DFT (r2SCAN) predicts that YLa₃O₆ (space group R3̄, No. 148) has a κL along a at 300 K (BTE, r2SCAN) of 7.62 W/m-K, a b-axis lattice thermal conductivity at 300 K from the Boltzmann transport equation with r2SCAN of 7.62 W/m-K, a lattice thermal conductivity along the c axis at 300 K (BTE, r2SCAN) of 6.59 W/m-K, a phonon mean free path at 50% cumulative lattice thermal conductivity at 300 K (BTE, r2SCAN) of 92.8 nm, a directionally averaged lattice thermal conductivity κl at 300 K for a monoisotopic composition (Peierls–Boltzmann equation, r2SCAN) of 7.28 W/m-K and a four-phonon contribution to the total scattering rate of heat-carrying phonons at 300 K (BTE, r2SCAN) of 3.0 %.
DFT (r2SCAN) predicts that InZn₂PN₄ (space group Pmn2₁, No. 31) has a κL along a at 300 K (BTE, r2SCAN) of 31.46 W/m-K, a b-axis lattice thermal conductivity at 300 K from the Boltzmann transport equation with r2SCAN of 23.59 W/m-K, a lattice thermal conductivity along the c axis at 300 K (BTE, r2SCAN) of 31.29 W/m-K, a phonon mean free path at 50% cumulative lattice thermal conductivity at 300 K (BTE, r2SCAN) of 367.1 nm, a directionally averaged lattice thermal conductivity κl at 300 K for a monoisotopic composition (Peierls–Boltzmann equation, r2SCAN) of 29.55 W/m-K and a four-phonon contribution to the total scattering rate of heat-carrying phonons at 300 K (BTE, r2SCAN) of 3.8 %.
r2SCAN+rVV10 predicts that Cd₂HgMgSe₄ (space group I4̄2m, No. 121) has a κL along a at 300 K (BTE, r2SCAN) of 1.39 W/m-K, a b-axis lattice thermal conductivity at 300 K from the Boltzmann transport equation with r2SCAN of 1.39 W/m-K, a lattice thermal conductivity along the c axis at 300 K (BTE, r2SCAN) of 1.32 W/m-K, a phonon mean free path at 50% cumulative lattice thermal conductivity at 300 K (BTE, r2SCAN) of 44.1 nm, a directionally averaged lattice thermal conductivity κl at 300 K for a monoisotopic composition (Peierls–Boltzmann equation, r2SCAN) of 1.38 W/m-K and a four-phonon contribution to the total scattering rate of heat-carrying phonons at 300 K (BTE, r2SCAN) of 37.6 %.
DFT (r2SCAN) gives InBaGeF (space group P4/nmm, No. 129) (remark: without scattering by electrons; metallic, and in good metals electrons carry most of the heat; the lattice part leaves out scattering by electrons, so may be too high) a κL along a at 300 K (BTE, r2SCAN) of 3.46 W/m-K, a b-axis lattice thermal conductivity at 300 K from the Boltzmann transport equation with r2SCAN of 3.46 W/m-K, a lattice thermal conductivity along the c axis at 300 K (BTE, r2SCAN) of 1.70 W/m-K, a directionally averaged lattice thermal conductivity κl at 300 K for a monoisotopic composition (Peierls–Boltzmann equation, r2SCAN) of 2.89 W/m-K and a r2SCAN Boltzmann-transport lattice thermal conductivity κl along the best-conducting direction at 300 K of 3.46 W/m-K.
r2SCAN+rVV10 gives Al₂InP₃ (space group Cc, No. 9) a κL along a at 300 K (BTE, r2SCAN) of 25.34 W/m-K, a b-axis lattice thermal conductivity at 300 K from the Boltzmann transport equation with r2SCAN of 21.52 W/m-K, a lattice thermal conductivity along the c axis at 300 K (BTE, r2SCAN) of 26.00 W/m-K, a phonon mean free path at 50% cumulative lattice thermal conductivity at 300 K (BTE, r2SCAN) of 551.3 nm, a directionally averaged lattice thermal conductivity κl at 300 K for a monoisotopic composition (Peierls–Boltzmann equation, r2SCAN) of 24.31 W/m-K and a four-phonon contribution to the total scattering rate of heat-carrying phonons at 300 K (BTE, r2SCAN) of 6.1 %.
r2SCAN+rVV10 predicts that ThCu₂Ba₂S₅ (space group C2/m, No. 12) has a κL along a at 300 K (BTE, r2SCAN) of 1.89 W/m-K, a b-axis lattice thermal conductivity at 300 K from the Boltzmann transport equation with r2SCAN of 3.00 W/m-K, a lattice thermal conductivity along the c axis at 300 K (BTE, r2SCAN) of 2.13 W/m-K, a phonon mean free path at 50% cumulative lattice thermal conductivity at 300 K (BTE, r2SCAN) of 29.2 nm, a directionally averaged lattice thermal conductivity κl at 300 K for a monoisotopic composition (Peierls–Boltzmann equation, r2SCAN) of 2.33 W/m-K and a four-phonon contribution to the total scattering rate of heat-carrying phonons at 300 K (BTE, r2SCAN) of 11.0 %.
r2SCAN+rVV10 gives AgZn2GaSe2S2 (space group Cm) a κL along a at 300 K (BTE, r2SCAN) of 1.70 W/m-K, a b-axis lattice thermal conductivity at 300 K from the Boltzmann transport equation with r2SCAN of 2.52 W/m-K, a lattice thermal conductivity along the c axis at 300 K (BTE, r2SCAN) of 1.71 W/m-K, a phonon mean free path at 50% cumulative lattice thermal conductivity at 300 K (BTE, r2SCAN) of 11.9 nm, a directionally averaged lattice thermal conductivity κl at 300 K for a monoisotopic composition (Peierls–Boltzmann equation, r2SCAN) of 1.96 W/m-K and a four-phonon contribution to the total scattering rate of heat-carrying phonons at 300 K (BTE, r2SCAN) of 26.8 %.
DFT (r2SCAN) gives Na₃SbO₄ (space group P2/c, No. 13) a κL along a at 300 K (BTE, r2SCAN) of 3.30 W/m-K, a b-axis lattice thermal conductivity at 300 K from the Boltzmann transport equation with r2SCAN of 2.63 W/m-K, a lattice thermal conductivity along the c axis at 300 K (BTE, r2SCAN) of 4.07 W/m-K, a phonon mean free path at 50% cumulative lattice thermal conductivity at 300 K (BTE, r2SCAN) of 19.5 nm, a directionally averaged lattice thermal conductivity κl at 300 K for a monoisotopic composition (Peierls–Boltzmann equation, r2SCAN) of 3.33 W/m-K and a four-phonon contribution to the total scattering rate of heat-carrying phonons at 300 K (BTE, r2SCAN) of 18.9 %.
DFT (r2SCAN) predicts that Bi₆SeO₁₂ (space group R3̄, No. 148) has a κL along a at 300 K (BTE, r2SCAN) of 1.37 W/m-K, a b-axis lattice thermal conductivity at 300 K from the Boltzmann transport equation with r2SCAN of 1.37 W/m-K, a lattice thermal conductivity along the c axis at 300 K (BTE, r2SCAN) of 2.31 W/m-K, a phonon mean free path at 50% cumulative lattice thermal conductivity at 300 K (BTE, r2SCAN) of 12.7 nm, a directionally averaged lattice thermal conductivity κl at 300 K for a monoisotopic composition (Peierls–Boltzmann equation, r2SCAN) of 1.68 W/m-K and a four-phonon contribution to the total scattering rate of heat-carrying phonons at 300 K (BTE, r2SCAN) of 12.9 %.
DFT (r2SCAN) predicts that ceria (CeO2) (space group Fm-3m) has a κL along a at 300 K (BTE, r2SCAN) of 13.94 W/m-K, a b-axis lattice thermal conductivity at 300 K from the Boltzmann transport equation with r2SCAN of 13.94 W/m-K, a lattice thermal conductivity along the c axis at 300 K (BTE, r2SCAN) of 13.94 W/m-K, a phonon mean free path at 50% cumulative lattice thermal conductivity at 300 K (BTE, r2SCAN) of 9.2 nm, a directionally averaged lattice thermal conductivity κl at 300 K for a monoisotopic composition (Peierls–Boltzmann equation, r2SCAN) of 13.96 W/m-K and a four-phonon contribution to the total scattering rate of heat-carrying phonons at 300 K (BTE, r2SCAN) of 4.7 %. In experiments on CeO2 (Fm-3m), the thermal conductivity is 12 W/(m K) (fluorite) and the thermal conductivity is 11.7 W/(m K) (320 K).
DFT (r2SCAN) gives Ti₃Ca₂O₈ (space group C2/m, No. 12) a κL along a at 300 K (BTE, r2SCAN) of 2.88 W/m-K, a b-axis lattice thermal conductivity at 300 K from the Boltzmann transport equation with r2SCAN of 3.06 W/m-K, a lattice thermal conductivity along the c axis at 300 K (BTE, r2SCAN) of 3.33 W/m-K, a phonon mean free path at 50% cumulative lattice thermal conductivity at 300 K (BTE, r2SCAN) of 16.3 nm, a directionally averaged lattice thermal conductivity κl at 300 K for a monoisotopic composition (Peierls–Boltzmann equation, r2SCAN) of 3.06 W/m-K and a four-phonon contribution to the total scattering rate of heat-carrying phonons at 300 K (BTE, r2SCAN) of 21.0 %.
DFT (r2SCAN) predicts that OsAs₄ (space group C222₁, No. 20) has a κL along a at 300 K (BTE, r2SCAN) of 14.44 W/m-K, a b-axis lattice thermal conductivity at 300 K from the Boltzmann transport equation with r2SCAN of 11.09 W/m-K, a lattice thermal conductivity along the c axis at 300 K (BTE, r2SCAN) of 11.43 W/m-K, a phonon mean free path at 50% cumulative lattice thermal conductivity at 300 K (BTE, r2SCAN) of 78.7 nm, a directionally averaged lattice thermal conductivity κl at 300 K for a monoisotopic composition (Peierls–Boltzmann equation, r2SCAN) of 12.36 W/m-K and a four-phonon contribution to the total scattering rate of heat-carrying phonons at 300 K (BTE, r2SCAN) of 2.7 %.
DFT (r2SCAN) predicts that FeSi-type RuSi (space group P2₁3, No. 198) has a κL along a at 300 K (BTE, r2SCAN) of 16.02 W/m-K, a b-axis lattice thermal conductivity at 300 K from the Boltzmann transport equation with r2SCAN of 16.02 W/m-K, a lattice thermal conductivity along the c axis at 300 K (BTE, r2SCAN) of 16.02 W/m-K, a phonon mean free path at 50% cumulative lattice thermal conductivity at 300 K (BTE, r2SCAN) of 71.4 nm, a directionally averaged lattice thermal conductivity κl at 300 K for a monoisotopic composition (Peierls–Boltzmann equation, r2SCAN) of 16.69 W/m-K and a four-phonon contribution to the total scattering rate of heat-carrying phonons at 300 K (BTE, r2SCAN) of 3.6 %.
r2SCAN+rVV10 predicts that ZnMgTeSe (space group R3m, No. 160) has a κL along a at 300 K (BTE, r2SCAN) of 15.03 W/m-K, a b-axis lattice thermal conductivity at 300 K from the Boltzmann transport equation with r2SCAN of 15.03 W/m-K, a lattice thermal conductivity along the c axis at 300 K (BTE, r2SCAN) of 11.01 W/m-K, a phonon mean free path at 50% cumulative lattice thermal conductivity at 300 K (BTE, r2SCAN) of 111.3 nm, a directionally averaged lattice thermal conductivity κl at 300 K for a monoisotopic composition (Peierls–Boltzmann equation, r2SCAN) of 14.35 W/m-K and a four-phonon contribution to the total scattering rate of heat-carrying phonons at 300 K (BTE, r2SCAN) of 15.4 %.
r2SCAN+rVV10 gives Al₂Mg₂Po₅ (space group P3̄m1, No. 164) a κL along a at 300 K (BTE, r2SCAN) of 2.39 W/m-K, a b-axis lattice thermal conductivity at 300 K from the Boltzmann transport equation with r2SCAN of 2.39 W/m-K, a lattice thermal conductivity along the c axis at 300 K (BTE, r2SCAN) of 0.66 W/m-K, a phonon mean free path at 50% cumulative lattice thermal conductivity at 300 K (BTE, r2SCAN) of 18.5 nm, a directionally averaged lattice thermal conductivity κl at 300 K for a monoisotopic composition (Peierls–Boltzmann equation, r2SCAN) of 1.82 W/m-K and a four-phonon contribution to the total scattering rate of heat-carrying phonons at 300 K (BTE, r2SCAN) of 17.3 %.
r2SCAN+rVV10 gives In₂Ag₂Te₃S (space group C2, No. 5) a κL along a at 300 K (BTE, r2SCAN) of 0.84 W/m-K, a b-axis lattice thermal conductivity at 300 K from the Boltzmann transport equation with r2SCAN of 0.88 W/m-K, a lattice thermal conductivity along the c axis at 300 K (BTE, r2SCAN) of 0.75 W/m-K, a phonon mean free path at 50% cumulative lattice thermal conductivity at 300 K (BTE, r2SCAN) of 30.9 nm, a directionally averaged lattice thermal conductivity κl at 300 K for a monoisotopic composition (Peierls–Boltzmann equation, r2SCAN) of 0.80 W/m-K and a four-phonon contribution to the total scattering rate of heat-carrying phonons at 300 K (BTE, r2SCAN) of 29.1 %.
DFT (r2SCAN) gives AgLuTe₂ (space group P3m1, No. 156) a κL along a at 300 K (BTE, r2SCAN) of 0.92 W/m-K, a b-axis lattice thermal conductivity at 300 K from the Boltzmann transport equation with r2SCAN of 0.92 W/m-K, a lattice thermal conductivity along the c axis at 300 K (BTE, r2SCAN) of 0.64 W/m-K, a phonon mean free path at 50% cumulative lattice thermal conductivity at 300 K (BTE, r2SCAN) of 35.3 nm, a directionally averaged lattice thermal conductivity κl at 300 K for a monoisotopic composition (Peierls–Boltzmann equation, r2SCAN) of 0.83 W/m-K and a four-phonon contribution to the total scattering rate of heat-carrying phonons at 300 K (BTE, r2SCAN) of 25.9 %.
r2SCAN+rVV10 gives HgMg₂Te₃ (space group Cc, No. 9) a κL along a at 300 K (BTE, r2SCAN) of 1.20 W/m-K, a b-axis lattice thermal conductivity at 300 K from the Boltzmann transport equation with r2SCAN of 1.06 W/m-K, a lattice thermal conductivity along the c axis at 300 K (BTE, r2SCAN) of 1.27 W/m-K, a phonon mean free path at 50% cumulative lattice thermal conductivity at 300 K (BTE, r2SCAN) of 73.8 nm, a directionally averaged lattice thermal conductivity κl at 300 K for a monoisotopic composition (Peierls–Boltzmann equation, r2SCAN) of 1.19 W/m-K and a four-phonon contribution to the total scattering rate of heat-carrying phonons at 300 K (BTE, r2SCAN) of 25.0 %.
DFT (r2SCAN) gives calcite-type GaBO₃ a κL along a at 300 K (BTE, r2SCAN) of 16.93 W/m-K, a b-axis lattice thermal conductivity at 300 K from the Boltzmann transport equation with r2SCAN of 16.93 W/m-K, a lattice thermal conductivity along the c axis at 300 K (BTE, r2SCAN) of 17.50 W/m-K, a phonon mean free path at 50% cumulative lattice thermal conductivity at 300 K (BTE, r2SCAN) of 38.7 nm, a directionally averaged lattice thermal conductivity κl at 300 K for a monoisotopic composition (Peierls–Boltzmann equation, r2SCAN) of 17.46 W/m-K and a four-phonon contribution to the total scattering rate of heat-carrying phonons at 300 K (BTE, r2SCAN) of 2.9 %.
DFT (r2SCAN) gives Zr₃Y₄O₁₂ (space group P1̄, No. 2) a κL along a at 300 K (BTE, r2SCAN) of 6.36 W/m-K, a b-axis lattice thermal conductivity at 300 K from the Boltzmann transport equation with r2SCAN of 7.18 W/m-K, a lattice thermal conductivity along the c axis at 300 K (BTE, r2SCAN) of 5.38 W/m-K, a phonon mean free path at 50% cumulative lattice thermal conductivity at 300 K (BTE, r2SCAN) of 56.0 nm, a directionally averaged lattice thermal conductivity κl at 300 K for a monoisotopic composition (Peierls–Boltzmann equation, r2SCAN) of 6.39 W/m-K and a four-phonon contribution to the total scattering rate of heat-carrying phonons at 300 K (BTE, r2SCAN) of 3.7 %.
r2SCAN+rVV10 predicts that BiLuTe₃ (space group R3m, No. 160) has a κL along a at 300 K (BTE, r2SCAN) of 2.86 W/m-K, a b-axis lattice thermal conductivity at 300 K from the Boltzmann transport equation with r2SCAN of 2.86 W/m-K, a lattice thermal conductivity along the c axis at 300 K (BTE, r2SCAN) of 0.90 W/m-K, a phonon mean free path at 50% cumulative lattice thermal conductivity at 300 K (BTE, r2SCAN) of 43.5 nm, a directionally averaged lattice thermal conductivity κl at 300 K for a monoisotopic composition (Peierls–Boltzmann equation, r2SCAN) of 2.22 W/m-K and a four-phonon contribution to the total scattering rate of heat-carrying phonons at 300 K (BTE, r2SCAN) of 6.6 %.
r2SCAN+rVV10 gives ordered AlSb₀.₇₅As₀.₂₅ (space group I4̄2m, No. 121) a κL along a at 300 K (BTE, r2SCAN) of 41.14 W/m-K, a b-axis lattice thermal conductivity at 300 K from the Boltzmann transport equation with r2SCAN of 41.14 W/m-K, a lattice thermal conductivity along the c axis at 300 K (BTE, r2SCAN) of 36.36 W/m-K, a phonon mean free path at 50% cumulative lattice thermal conductivity at 300 K (BTE, r2SCAN) of 370.1 nm, a directionally averaged lattice thermal conductivity κl at 300 K for a monoisotopic composition (Peierls–Boltzmann equation, r2SCAN) of 40.53 W/m-K and a four-phonon contribution to the total scattering rate of heat-carrying phonons at 300 K (BTE, r2SCAN) of 16.0 %.
r2SCAN+rVV10 gives ZnCuAgSiTe₄ (space group I4̄, No. 82) a κL along a at 300 K (BTE, r2SCAN) of 2.97 W/m-K, a b-axis lattice thermal conductivity at 300 K from the Boltzmann transport equation with r2SCAN of 2.97 W/m-K, a lattice thermal conductivity along the c axis at 300 K (BTE, r2SCAN) of 2.34 W/m-K, a phonon mean free path at 50% cumulative lattice thermal conductivity at 300 K (BTE, r2SCAN) of 69.1 nm, a directionally averaged lattice thermal conductivity κl at 300 K for a monoisotopic composition (Peierls–Boltzmann equation, r2SCAN) of 2.80 W/m-K and a four-phonon contribution to the total scattering rate of heat-carrying phonons at 300 K (BTE, r2SCAN) of 18.0 %.
r2SCAN+rVV10 gives HgCu₂GeTe₂Se₂ (space group C2, No. 5) (remark: without scattering by electrons) a κL along a at 300 K (BTE, r2SCAN) of 1.70 W/m-K, a b-axis lattice thermal conductivity at 300 K from the Boltzmann transport equation with r2SCAN of 1.82 W/m-K, a lattice thermal conductivity along the c axis at 300 K (BTE, r2SCAN) of 1.85 W/m-K, a directionally averaged lattice thermal conductivity κl at 300 K for a monoisotopic composition (Peierls–Boltzmann equation, r2SCAN) of 1.74 W/m-K and a r2SCAN Boltzmann-transport lattice thermal conductivity κl along the best-conducting direction at 300 K of 1.89 W/m-K.
r2SCAN+rVV10 predicts that Cu2BeSiTe4 (space group I-42m) has a κL along a at 300 K (BTE, r2SCAN) of 15.83 W/m-K, a b-axis lattice thermal conductivity at 300 K from the Boltzmann transport equation with r2SCAN of 15.83 W/m-K, a lattice thermal conductivity along the c axis at 300 K (BTE, r2SCAN) of 12.27 W/m-K, a phonon mean free path at 50% cumulative lattice thermal conductivity at 300 K (BTE, r2SCAN) of 178.8 nm, a directionally averaged lattice thermal conductivity κl at 300 K for a monoisotopic composition (Peierls–Boltzmann equation, r2SCAN) of 15.21 W/m-K and a four-phonon contribution to the total scattering rate of heat-carrying phonons at 300 K (BTE, r2SCAN) of 15.0 %.
DFT (r2SCAN) gives AlGa₂AsSe₃ (space group Cm, No. 8) a κL along a at 300 K (BTE, r2SCAN) of 7.97 W/m-K, a b-axis lattice thermal conductivity at 300 K from the Boltzmann transport equation with r2SCAN of 15.04 W/m-K, a lattice thermal conductivity along the c axis at 300 K (BTE, r2SCAN) of 6.87 W/m-K, a phonon mean free path at 50% cumulative lattice thermal conductivity at 300 K (BTE, r2SCAN) of 80.8 nm, a directionally averaged lattice thermal conductivity κl at 300 K for a monoisotopic composition (Peierls–Boltzmann equation, r2SCAN) of 10.29 W/m-K and a four-phonon contribution to the total scattering rate of heat-carrying phonons at 300 K (BTE, r2SCAN) of 13.8 %.
DFT (r2SCAN) predicts that Cd₂Si₂As₃P (space group C2, No. 5) has a κL along a at 300 K (BTE, r2SCAN) of 7.75 W/m-K, a b-axis lattice thermal conductivity at 300 K from the Boltzmann transport equation with r2SCAN of 8.38 W/m-K, a lattice thermal conductivity along the c axis at 300 K (BTE, r2SCAN) of 9.06 W/m-K, a phonon mean free path at 50% cumulative lattice thermal conductivity at 300 K (BTE, r2SCAN) of 301.8 nm, a directionally averaged lattice thermal conductivity κl at 300 K for a monoisotopic composition (Peierls–Boltzmann equation, r2SCAN) of 8.57 W/m-K and a four-phonon contribution to the total scattering rate of heat-carrying phonons at 300 K (BTE, r2SCAN) of 13.6 %.
DFT (r2SCAN) predicts that monoclinic Nb₂SrO₆ has a κL along a at 300 K (BTE, r2SCAN) of 5.08 W/m-K, a b-axis lattice thermal conductivity at 300 K from the Boltzmann transport equation with r2SCAN of 3.60 W/m-K, a lattice thermal conductivity along the c axis at 300 K (BTE, r2SCAN) of 3.56 W/m-K, a phonon mean free path at 50% cumulative lattice thermal conductivity at 300 K (BTE, r2SCAN) of 22.2 nm, a directionally averaged lattice thermal conductivity κl at 300 K for a monoisotopic composition (Peierls–Boltzmann equation, r2SCAN) of 4.08 W/m-K and a four-phonon contribution to the total scattering rate of heat-carrying phonons at 300 K (BTE, r2SCAN) of 4.0 %.
DFT (r2SCAN) gives BiBa₂H (space group P4/nmm, No. 129) a κL along a at 300 K (BTE, r2SCAN) of 1.94 W/m-K, a b-axis lattice thermal conductivity at 300 K from the Boltzmann transport equation with r2SCAN of 1.94 W/m-K, a lattice thermal conductivity along the c axis at 300 K (BTE, r2SCAN) of 1.36 W/m-K, a phonon mean free path at 50% cumulative lattice thermal conductivity at 300 K (BTE, r2SCAN) of 12.9 nm, a directionally averaged lattice thermal conductivity κl at 300 K for a monoisotopic composition (Peierls–Boltzmann equation, r2SCAN) of 1.75 W/m-K and a four-phonon contribution to the total scattering rate of heat-carrying phonons at 300 K (BTE, r2SCAN) of 18.7 %.
DFT (r2SCAN) gives InPrO₃ (space group Pnma, No. 62) a κL along a at 300 K (BTE, r2SCAN) of 3.95 W/m-K, a b-axis lattice thermal conductivity at 300 K from the Boltzmann transport equation with r2SCAN of 3.60 W/m-K, a lattice thermal conductivity along the c axis at 300 K (BTE, r2SCAN) of 3.95 W/m-K, a phonon mean free path at 50% cumulative lattice thermal conductivity at 300 K (BTE, r2SCAN) of 36.5 nm, a directionally averaged lattice thermal conductivity κl at 300 K for a monoisotopic composition (Peierls–Boltzmann equation, r2SCAN) of 3.84 W/m-K and a four-phonon contribution to the total scattering rate of heat-carrying phonons at 300 K (BTE, r2SCAN) of 14.9 %.
r2SCAN+rVV10 gives In₅AgTe₈ (space group P4̄2m, No. 111) a κL along a at 300 K (BTE, r2SCAN) of 2.20 W/m-K, a b-axis lattice thermal conductivity at 300 K from the Boltzmann transport equation with r2SCAN of 2.20 W/m-K, a lattice thermal conductivity along the c axis at 300 K (BTE, r2SCAN) of 1.06 W/m-K, a phonon mean free path at 50% cumulative lattice thermal conductivity at 300 K (BTE, r2SCAN) of 32.2 nm, a directionally averaged lattice thermal conductivity κl at 300 K for a monoisotopic composition (Peierls–Boltzmann equation, r2SCAN) of 1.83 W/m-K and a four-phonon contribution to the total scattering rate of heat-carrying phonons at 300 K (BTE, r2SCAN) of 17.2 %. In experiments on it, the thermal conductivity is 1.08 W/(m K) (polycrystal, 295 K, laser flash).
r2SCAN+rVV10 gives SnBeAg₂Se₄ (space group I4̄2m, No. 121) a κL along a at 300 K (BTE, r2SCAN) of 1.07 W/m-K, a b-axis lattice thermal conductivity at 300 K from the Boltzmann transport equation with r2SCAN of 1.07 W/m-K, a lattice thermal conductivity along the c axis at 300 K (BTE, r2SCAN) of 0.66 W/m-K, a phonon mean free path at 50% cumulative lattice thermal conductivity at 300 K (BTE, r2SCAN) of 6.6 nm, a directionally averaged lattice thermal conductivity κl at 300 K for a monoisotopic composition (Peierls–Boltzmann equation, r2SCAN) of 0.94 W/m-K and a four-phonon contribution to the total scattering rate of heat-carrying phonons at 300 K (BTE, r2SCAN) of 29.0 %.